Computed values

formula  space group  system  measured  functional  remark  result
Al$_2$ScLaO$_6$  Imm2  uniaxial [001] strain of +1%  -  DFT-r2SCAN  -  theoretical lowest direct bandgap 4.119 eV
Ba2ZrSnO6  Fm-3m  +1.2% shear strain between [001] and [110]  -  DFT-r2SCAN  doubtful  CBM effective mass 0.46 m0
AlGaNP  P3m1  -  -  PET-OMAD-S (machine-learned potential)  -  formation enthalpy -0.42 eV/atom
NaK$_2$Cl$_3$  P$\bar{3}$m1  ordered P$\bar{3}$m1 structure with 17% unlike-atom pairs  -  DFT-r2SCAN  doubtful: it includes the strain energy of another functional's geometry  energy per atom referenced to the P$\bar{3}$m1-ordered phase with 33% unlike pairs -0.036 meV/atom
ordered Sc$_{0.5}$In$_{0.5}$N  R$\bar{3}$m  -  -  WC  -  CBM effective mass 0.70 m0
CoCr$_2$MnGe$_2$  P3m1  -  -  vdW-DF-cx  not the ground state  theoretical band gap 0.00 eV
Al$_3$As$_2$Sb  Imm2  uniaxial [100] strain of +2.4%  -  DFT-PBEsol  doubtful  ε$_s$ 12.6
L12 Rh$_3$Ta  Pm$\bar{3}$m  -  -  MACE-MPA-0 (machine-learned potential)  -  longitudinal sound velocity v$_l$ (polycrystalline) 5.950 km/s; polycrystalline transverse sound velocity 3.323 km/s; Debye temperature from elastic wave velocities 448.0 K
Al2AsSb  P3m1  +2% biaxial strain in the (0001) plane, other dimensions held  -  PET-OMAD-S (machine-learned potential)  without LO-TO splitting  ω$_{max}$(Γ) 332 1/cm
Pd$_2$CaAs$_2$  I4/mmm  (001) plane strained biaxially by -4.5%, remaining dimensions unchanged  -  DFT (LDA)  -  DOS within ~0.2 eV of E$_F$ 0.386 states/eV per atom
AlFe$_2$B$_2$ MAB phase  -  -  ordered moment 1.19 μB (powder, for Fe, 2 K, saturation magnetization per Fe atom)  revPBE  -  DOS within ~0.2 eV of E$_F$ 0.375 states/eV per atom; electron spin polarization in an energy window around E$_F$ -2.62 %; maximum site-projected spin moment 1.331 μB
InS  Fm$\bar{3}$m  -  InS (Pnnm): volume 23.29 Å³/atom (diffraction)  DFT-PBE  -  cell volume per atom 23.0 Å³ per atom
LuNi2Si2  I4/mmm  -2% biaxial strain in the (001) plane  -  DFT-r2SCAN  -  out-of-plane strain normal to (001) 1.911 %
Ba3ZnTa2O9  P-3m1  -  -  DFT-PBEsol  -  formation enthalpy -2.94 eV/atom
cubic perovskite MnRbF$_3$  Pm$\bar{3}$m  -  -  DFT-PBE  -  theoretical band gap 2.81 eV
Pb$_2$Cr$_3$Mo$_3$  R32  -  -  DFT-r2SCAN  doubtful  DOS within ~0.2 eV of E$_F$ 0.628 states/eV per atom; electron spin polarization in an energy window around E$_F$ 70.51 %; maximum site-projected spin moment 2.958 μB
BaAl2PbO6  P4/mmm  -  -  r2SCAN+rVV10  -  DOS within ~0.2 eV of E$_F$ 0.455 states/eV per atom
NbRu  P4/mmm  +1% uniaxial strain along [110]  -  SevenNet-0 (machine-learned potential)  without LO-TO splitting  ω$_{max}$(Γ) 50 1/cm
hcp Fe  -  -  -  DFT-PBEsol  doubtful  DOS within ~0.2 eV of E$_F$ 1.244 states/eV per atom; mean Fermi velocity ⟨v$_F$⟩ 3.642 10⁵ m/s
TaNb5N6  P-6m2  +2.4% biaxial strain in the (0001) plane  -  DFT-PBE  -  cell volume per atom 11.1 Å³ per atom
RuVSi  F$\bar{4}$3m  -  -  DFT-r2SCAN  -  DOS within ~0.2 eV of E$_F$ 1.458 states/eV per atom; mean Fermi velocity ⟨v$_F$⟩ 2.353 10⁵ m/s
β-NaS  -  uniaxial [0001] strain of -1%  -  DFT-HSE06  -  theoretical band gap 2.41 eV
Sr3RuFeO7  I4mm  -  -  PBE+U  -  maximum site-projected spin moment 4.160 μB
MoWS$_2$Se$_2$  P$\bar{6}$m2  (0001) plane strained biaxially by +3%, remaining dimensions unchanged  -  GFN1-xTB (tight binding)  doubtful: it relaxed to a cell whose proportions differ from the given one's by over 8%  energy difference ΔE with respect to the unstrained lattice 19.07 meV/atom; average in-plane stress (tensile positive) 5.307 GPa
ordered GeS$_{0.5}$Se$_{1.5}$  C2  ε$_{biax}$ = -2.4% in the (001) plane  -  SevenNet-0 (machine-learned potential)  -  cell volume per atom 27.7 Å³ per atom
MoNbS$_3$Se  P3m1  at 1.5 gigapascals  -  LDA (VWN)  -  theoretical band gap 0.00 eV
ordered BeTe$_{0.25}$S$_{1.75}$  F$\bar{4}$3m  -  -  DFT-r2SCAN  -  cell volume per atom 19.8 Å³ per atom
Ta3SiC4  P-43m  +3% uniaxial strain along [001]  -  rev-vdW-DF2  -  DOS within ~0.2 eV of E$_F$ 0.560 states/eV per atom
ZnMg$_2$O$_3$  C2/m  ε$_{biax}$ = -2% in the (001) plane  -  DFT-PBEsol  without LO-TO splitting  ω$_{max}$(Γ) 597 1/cm
Ge2InSbTe5  Cm  +1.5% biaxial strain in the (100) plane  -  DFT-PBE  -  energy difference ΔE with respect to the unstrained lattice 2.500 meV/atom; average in-plane stress (tensile positive) 0.829 GPa
MnCdTe$_2$  P$\bar{3}$m1  -  -  DFT-HSE06  -  net spin moment 1.25 Bohr magnetons per atom
Al$_2$ScInN$_4$  Pmm2  -  -  PBE0  -  theoretical lowest direct bandgap 3.016 eV